Calculated properties

r²SCAN run on rhombohedral zirconium nitride Zr3N (R-3c), neutral V_{N}, N-rich environment, 32 atoms per supercell finished: formation energy E_f = 4.11 eV
HSEsol+SOC run on tetragonal barium indium phosphide BaInP (P4/nmm), (100) facet, 11.3 Å thick film finished: calculated E_gap = 0.00 eV
DFT-LDA run on orthorhombic Bi4Se3O4 (Amm2) (remark: doubtful: it includes the strain energy of another functional's geometry) finished: E_f = -0.84 eV per atom
r²SCAN run on niobium indium sulfide NbInS2, (11-20)-cut slab, around 8 Å in thickness finished: vacuum work function = 4.07 eV
HSE run on tetragonal tantalum vanadium oxide TaVO5 (P4/n), (100) facet, 6.8 Å thick film finished: calculated smallest direct gap = 4.345 eV
GGA-PBEsol run on tetragonal barium iridium oxide Ba2IrO4 (I4/mmm) finished: lattice constant a = 3.993 Å, cell length c = 13.19 Å; vs measured: a = 4.03, c = 13.333 Å (K2NiF4-type layered perovskite, tetragonal)
r2SCAN+D4 run on cubic Na3PoF (Pm-3m) finished: calculated largest gap near E_F = 2.114 eV, calculated HOMO-LUMO gap = 2.114 eV
HSE12s run on TiAl3-type Pd3V, Au_{Pd} (site 1 of 2), 1 out of 24 (remark: doubtful) finished: total spin moment m_s of the cell = 17.79 μ_B
HSE run on tetragonal intermetallic V7Pd (I4/mmm), Ni_{Pd}, 1 out of 4 finished: energy of substitution = 0.57 eV
HSE run on tetragonal intermetallic Ru2Ni2Cu (I4/mmm), (110) facet, 7.4 Å thick film finished: electronic density of states near the Fermi level (within about 0.2 eV) = 0.674 states/eV per atom
rVV10 run on TiSnPt2Se8 (P3m1), neutral Ti-on-Pt antisite (site 1 of 2), 36-atom cell, from the pure elements finished: formation energy E_f = -1.44 eV
HSE run on trigonal barium scandium bismuth oxide Ba3ScBi2O9 (P-3m1), neutral Sc_{Ba} (site 2 of 2), 30 atoms per supercell finished: electronic density of states near the Fermi level (within about 0.4 eV) = 0.045 states/eV per atom
r²SCAN run on Hf3ZrBi2P2 (P3m1), (11-20) surface, 9.5 Å film finished: average nearest-neighbour interatomic distance = 2.605 Å, separation of the film's two opposite outermost atomic planes = 8.544 Å, smallest interatomic separation = 2.456 Å
r²SCAN run on tetragonal intermetallic Ru2CoAl2 (I4/mmm), (101) facet, 9.0 Å thick film finished: largest on-site spin moment = 2.299 μ_B
HISS run on orthorhombic magnesium cadmium telluride Mg2Cd3Te5 (Imm2), (100) facet, 4.6 Å thick film finished: calculated smallest direct gap = 3.391 eV; vs measured: Cd0.6Mg0.4Te (alloy, F-43m): band gap = 2.35 eV (film, 5 K)
HSE run on tetragonal silver zinc aluminum selenide AgZn2AlSe4 (I-42m), Ga_{Al}, 1 out of 5 finished: lattice constant a = 5.842 Å, cell length c = 11.25 Å, average of the 4 shortest interatomic distances from the doping site = 2.418 Å, per-atom volume change ΔV/V_0 = 0.120 %